First-principles data

At the WC level, monoclinic CoIrNi2Si4 (space group P2_1/m) shows a computed band gap Eg of 0.00 eV.
At the HSE06@PBE level, monoclinic ordered Sn0.5Ge0.25Si0.25O2 (space group C2) shows a computed band gap Eg of 4.41 eV.
At the GGA-PBE level, cubic ordered CdSe0.75S0.25 (space group P-43m) shows a computed band gap Eg of 0.59 eV.
At the LDA (VWN) level, a (111) film of Co (about 14 Å thick) shows a computed band gap Eg of 0.00 eV.
At the GGA-PBEsol level, the (100) surface of LaPd2Ge2 (space group I4/mmm) (6.5 Å film) shows a computed band gap Eg of 0.00 eV. Experiment gives bulk LaPd2Ge2 (I4/mmm) a band gap of 0 eV (a metal, no gap).
At the HSE06@PBE level, In4Ga4S3Se5 (space group Pm) shows a computed band gap Eg of 1.32 eV.
At the GGA-PBE level, the tetragonal ZrO2(100) surface (space group P4_2/nmc) (thickness t = 7.2 Å) shows a computed band gap Eg of 3.56 eV. In the lab, bulk ZrO2 (tetragonal, P42/nmc) shows a band gap of 5.8 eV.
At the GGA-PBEsol level, the trigonal GaAlNAs(11-20) surface (space group P3m1) (thickness t = 7.0 Å) shows a computed band gap Eg of 0.91 eV.
According to r2SCAN+SOC, cubic BiSb (space group Pm-3m) has a computed band gap Eg of 0.00 eV.
At the r²SCAN level, rhombohedral InGaS3 (space group R3c) shows a computed band gap Eg of 0.83 eV. In the lab, InGaS3 (P61) shows a band gap of 2.73 eV (imaging spectroscopic ellipsometry).
According to HSE06@PBE, a sheet of monoclinic ordered GaTe0.25Se0.75 (space group P2/m) (1L) has a computed band gap Eg of 2.41 eV.
According to HSE, the orthorhombic Ga2BAs3(100) surface (space group Imm2) (thickness t = 7.6 Å) has a computed band gap Eg of 1.27 eV.